EAM (force field) predicts that Ti2Ag3 (Cmcm) has an arithmetic mean of the Voigt and Reuss shear moduli of 32.33 GPa, a Young's modulus (Voigt–Reuss–Hill average) of 88.49 GPa, a Poisson's ratio (Hill) of 0.369, a polycrystalline longitudinal sound velocity of 4.432 km/s, a transverse acoustic velocity vT in polycrystalline form of 2.022 km/s and a Debye temperature from elastic wave velocities of 260.8 K.
GW (G0W0@r2SCAN) predicts that ordered Cd0.5Zn0.5Se0.75Te0.25 (#5) (under biaxial strain of +1% in the (001) plane) has a calculated bandgap energy of 1.6 eV.
PET-OMat-S (machine-learned potential) gives the calcium manganese chloride CaMnCl6 (#148) a formation energy from the elements of -1.6 eV per atom.
Measurements on SrZnO2 (Pnma) find a band gap of 3.95 eV (nanostructure, optical absorption edge). r2SCAN+D3(BJ) predicts that the strontium zinc oxide SrZnO2 (#166) has a calculated smallest direct gap of 3.376 eV.